Computed values

Q: What does RPBE give for AuCuSn2 in P-3m1?
A: The density of states within about 0.2 eV of the Fermi level is 0.319 states/eV per atom and the mean Fermi velocity is 11.37 10⁵ m/s.

Q: What does PBE0 give for zinc-blende SiGe in F-43m?
A: The calculated band gap is 1.86 eV.
In experiments on Si0.5Ge0.5 (alloy, amorphous), the optical gap is 1.45 eV (film, hydrogenated a-Si,Ge:H, about 50 at.% Ge, glow discharge, Tauc plot).

Q: What does DFT-PBE give for hcp Mg in P6_3/mmc (+1.5% (0001) biaxial strain) (remark: doubtful)?
A: The energy relative to the unstrained cell is 2.596 meV/atom.

Task: estimate the PBE0 result for BeLiPS4 in I-4.
Answer: calculated smallest direct gap 4.851 eV

Task: estimate the DFT (r2SCAN) result for zinc-blende CdTe in F-43m (P = 1 GPa).
Answer: volume 34.2 Å³/atom
As measured, CdTe (F-43m) at ambient pressure has a volume of 34.01 Å³/atom (diffraction).

Q: What does GFN1-xTB (tight binding) give for c-BN (P = 2 GPa)?
A: The volume is 5.9 Å³/atom.
Experiment gives BN (F-43m) at ambient pressure a volume of 5.91 Å³/atom (diffraction).

Q: What does DFT (LDA) give for TiB in Pnma?
A: The density of states within about 0.2 eV of the Fermi level is 0.508 states/eV per atom.

Q: What does DFT (r2SCAN) give for InTe in Fm-3m (at 6 GPa)?
A: The density of states within about 0.2 eV of the Fermi level is 0.422 states/eV per atom and the mean Fermi velocity is 10.63 10⁵ m/s.

Q: What does HSE06@PBE give for alpha-GeTe in R3m (at 0.5 GPa)?
A: The calculated band gap is 0.73 eV.
Measurements on GeTe (R3m) at ambient pressure find an optical gap of 0.5 eV.

Task: estimate the DFT-PBE result for Pb in I4_1/amd.
Answer: density of states within about 0.2 eV of the Fermi level 0.558 states/eV per atom

Task: estimate the DFT-PBEsol result for In2Zn in Fm-3m (remark: doubtful).
Answer: resistivity at 300 K 8.0 μΩ cm

Q: What does DFT-PBEsol give for SeV in P6_3/mmc (remark: not the ground state)?
A: The volume is 16.6 Å³/atom.
In experiments on it, the volume is 16.59 Å³/atom (diffraction).